First-principles data

Crystal  Symmetry  System  Theory  Remark  Volume [Å³ per atom]  expt.
ZnCdHfO₄  #38  -  DFT-r2SCAN  -  12.9  -
LaCo₂Ge₂  #139  -  PET-OMat-S (machine-learned potential)  -  17.3  -
MoTaNbC₃  #99  -  SOGGA  -  10.6  -
Zn₃Mg₂STe₄  #160  -  DFT-r2SCAN  -  28.6  -
TiWGe  #129  -  DFT-PBEsol  -  15.1  -
RbTaSe₂  #187  -  DFT-r2SCAN  -  23.8  -
Y₂ScZn  #99  -  r2SCAN+SOC  -  26.0  -
RhPdAs  #129  -  SOGGA11  -  15.9  -
Ta₂WSiC₄  #156  ε_biax = +1.6% in the (0001) plane  OFR2  -  13.1  -
Co2InGe2  P-3m1  -  BLYP  -  16.9  -
Li₃MoSe₃F₃  #146  -  DFT-PBEsol  -  16.3  -
AgZn₂GaSe₄  #121  [110] axis strained uniaxially by -2.4%  DFT-PBEsol  -  23.1  -
In3SbSe2  I4/mmm  +2.4% uniaxial strain along [110]  DFT-HSE06  -  26.5  -
BeAg₂TiSe₄  #82  -  AM05  -  22.7  -
Cu10InSn  C2/m  -  PET-MAD-S 1.6 (machine-learned potential)  -  13.1  -
Cu₂AlInSeSTe₂  #1  -  DFT-HSE06  -  25.3  -
Hg₃Sn₂Se₂Te₃  #160  -  DFT-r2SCAN  -  27.8  -
Mg₃NiO₄  #221  [110] axis strained uniaxially by -1.5%  DFT-PBEsol  -  9.1  -
BaVN₃  #63  P = 4 GPa  DFT-PBEsol  -  14.7  -
tetragonal manganese mononitride  -  -  MACE-MPA-0 (machine-learned potential)  -  9.1  -
Ca2PtSn  P4/mmm  -  r2SCAN+SOC  -  24.4  -
D022 VPd₃  #139  -  DFT-r2SCAN  -  14.5  volume 14.34 Å³/atom (diffraction)
1T-VS2  P-3m1  -1.2% uniaxial strain along [11-20]  HSE06+D3(BJ)  -  16.4  -
NaAlAsH  #186  [112̄0] axis strained uniaxially by -2%  DFT-PBEsol  -  18.3  -
Cu₂CdGeTe₂Se₂  #5  -  PBE0  -  26.0  -
GaB₂N₂P  #156  -  DFT (LDA)  -  10.3  -
Hf2TeSe  Pc  -  N12-SX  -  21.2  -
Co2GaAl  Fm-3m  -  SOGGA  -  11.3  -
Ag3BiS4  I-42m  -  DFT-PBEsol  -  24.0  -
Ru₂NiAl₃  #164  -  DFT-HSE06  -  12.6  -
LaNiSb₂  #129  ε_biax = +1% in the (110) plane  DFT-r2SCAN  -  24.9  -
spinel MgV₂O₄  -  ε_biax = +3% in the (001) plane  DFT-r2SCAN  not the ground state  10.6  unstrained MgV2O4 (Fd-3m): volume 10.66 Å³/atom (diffraction)